DFT results

Hf<sub>3</sub>TiAl<sub>2</sub>C<sub>2</sub> in P3m1, trigonal, under biaxial strain of +1.5% in the (10-10) plane by DFT (PBEsol) → V/N 16.1 Å3/atom
NaAuBr<sub>3</sub> in C2/m, monoclinic, +3.38% shear, axes [001] and [010] by hybrid DFT (HSE06) (remark: doubtful: the step to a band edge, which was taken from another method's bands, may not hold here) → computed band-gap energy 0.79 eV
BaPb<sub>3</sub>Al<sub>2</sub>Ta<sub>2</sub>O<sub>12</sub> in I4mm, tetragonal by DFT (r2SCAN) → V/N 12.4 Å3/atom
AgCuSn in I4/mmm, tetragonal, ε_[110] = +2.4%, uniaxial by DFT (PBE) → V/N 19.2 Å3/atom
HfGe2SiO8 in Pm by DFT (PBEsol) → ρ<sub>calc</sub> 6.796 g/cm^3, average nearest-neighbor distance 1.870 Å, a-axis lattice constant 4.465 Å, lattice parameter b 2.919 Å, unit cell dimension c 8.996 Å, ∠(a, c) of the conventional cell 90.58 °
MgZnO2 in P3m1, +2% biaxial strain in the (11-20) plane by DFT (PBEsol) → strain energy 5.119 meV atom⁻¹, mean in-plane stress σ<sub>∥</sub> (positive = tensile) 3.702 GPa
Li<sub>2</sub>TaSbO<sub>6</sub> in R3, rhombohedral by DFT-LDA → harmonic average of the effective mass of holes over crystal directions 1.956 m_0
cubic perovskite KSnI<sub>3</sub> in Pm-3m, cubic, at p = 1.5 GPa by TASK → computed minimum vertical band gap 0.518 eV
Ba<sub>2</sub>TiRuO<sub>6</sub> in P4/mmm, tetragonal by DFT (PBEsol) → a-axis lattice constant 3.963 Å, unit cell dimension c 7.989 Å, ρ<sub>calc</sub> 6.877 g/cm^3, average nearest-neighbor distance 2.142 Å, shortest center-to-vertex distance in the Ru coordination polyhedron 1.981 Å, maximum distance from Ru to its first-shell neighbors 2.025 Å
bcc Fe in Im-3m, cubic by revTPSS → magnetic moment 2.16 Bohr magnetons per atom; vs experimental value: saturation moment per atom 2.22 μB (bulk)
HfNb<sub>2</sub>TiO<sub>8</sub> in Cmm2, orthorhombic by DFT (PBEsol) (remark: doubtful) → N(E) within ~0.4 eV of E<sub>F</sub> 0.474 states/eV per atom, spin polarisation in the vicinity of the Fermi level 37.98 %
Ge2CO6 in C222 by DFT (PBEsol) (remark: doubtful) → harmonic average of the effective mass of holes over crystal directions 3.342 m_0
H<sub>2</sub>PbRu<sub>2</sub>As<sub>2</sub>O<sub>10</sub> in C2/m, monoclinic by DFT (PBE) (remark: not the ground state) → V/N 12.3 Å3/atom
Cd3HgTe4 in P-43m by Stillinger-Weber (force field) → shear modulus (VRH average) 18.47 GPa, E<sub>VRH</sub> 48.40 GPa, elastic constant C<sub>11</sub> 61.57 GPa, elastic constant C<sub>12</sub> 33.03 GPa, elastic constant C<sub>44</sub> 21.94 GPa, Poisson's ratio (Voigt–Reuss–Hill average) 0.310
Fe<sub>2</sub>CoPd in P4/mmm, tetragonal by WC → N(E) within ~0.2 eV of E<sub>F</sub> 0.747 states/eV per atom, ⟨v<sub>F</sub>⟩ 3.341 10⁵ m/s, spin polarisation in the vicinity of the Fermi level -60.01 %, highest spin magnetic moment among all atomic sites 2.807 Bohr magnetons
ordered In<sub>0.75</sub>Al<sub>0.25</sub>N in R3m, rhombohedral by DFT (PBEsol) (remark: doubtful: the gap is so narrow that the bands may be crossed or inverted) → computed band-gap energy 0.08 eV
CdSe in Fm-3m by LAK → V/N 24.4 Å3/atom; vs experimental value: CdSe (P63mc): volume 28.05 Å³/atom (diffraction)
NbCr<sub>6</sub>Ru<sub>6</sub>B<sub>8</sub> in P6/m, hexagonal by DFT (PBE) → highest spin magnetic moment among all atomic sites 0.680 Bohr magnetons
MnCoSb<sub>4</sub> in P2/m, monoclinic, ε_[100] = +1%, uniaxial by MACE-MPA-0 (machine-learned potential) → strain energy 0.490 meV atom⁻¹, σ<sub>uniaxial</sub> (tensile > 0) 0.749 GPa
ordered MoSe<sub>1.5</sub>Te<sub>0.5</sub> in P3m1, trigonal by WC → computed band-gap energy 0.53 eV; vs experimental value: MoSe1.5Te0.5 (alloy, P63/mmc): optical gap 1.42 eV (1 layer, photoluminescence peak)
HoCr2Fe10 in Immm by DFT (PBE) → ΔE<sub>f</sub> 0.00 eV atom⁻¹
MgZn<sub>5</sub>O<sub>6</sub> in P3m1, trigonal, ε_[1-100] = +2%, uniaxial by PET-MAD-S 1.6 (machine-learned potential) → V/N 11.9 Å3/atom
Y<sub>3</sub>InN<sub>4</sub> in R-3m, rhombohedral, ε_[0001] = -1.6%, uniaxial by DFT (PBEsol) → strain energy 3.215 meV atom⁻¹, σ<sub>uniaxial</sub> (tensile > 0) -4.447 GPa
HgS in P3<sub>1</sub>21, trigonal by DFT (r2SCAN) (remark: doubtful: it includes the strain energy of another functional's geometry) → ΔE<sub>f</sub> -0.04 eV atom⁻¹; vs experimental value: formation enthalpy -58.2 kJ/mol (298 K, red form)
Sr<sub>2</sub>PbZrO<sub>6</sub> in Fm-3m, cubic by DFT (PBEsol) → V/N 14.5 Å3/atom
W<sub>4</sub>Ta<sub>3</sub> in I4mm, tetragonal, constrained to the W<sub>4</sub>Mo<sub>3</sub> lattice by DFT (PBEsol) → computed band-gap energy 0.00 eV
3C-BaRuO<sub>3</sub> by DFT (PBE) → spin polarisation in the vicinity of the Fermi level 0.16 %
WMoN2 in Pmm2, -1% uniaxial strain along [100] by DFT (PBEsol) → ⟨v<sub>F</sub>⟩ 5.524 10⁵ m/s
Sn<sub>2</sub>Ge<sub>3</sub>SeTe<sub>4</sub> in Cm, monoclinic by DFT (PBEsol) → ΔE<sub>f</sub> -0.18 eV atom⁻¹
Hg<sub>2</sub>Zn<sub>3</sub>SeTe<sub>4</sub> in Imm2, orthorhombic by DFT-LDA (remark: doubtful: the gap is so narrow that the bands may be crossed or inverted) → computed band-gap energy 0.03 eV
ZrTiMo<sub>2</sub>Si<sub>4</sub> in Pmm2, orthorhombic by DFT (PBE) → N(E) within ~0.2 eV of E<sub>F</sub> 0.570 states/eV per atom
Cu<sub>3</sub>S<sub>2</sub>Se in P-6m2, hexagonal, under biaxial strain of -1.5% in the (0001) plane by SevenNet-l3i5 (machine-learned potential) → V/N 17.7 Å3/atom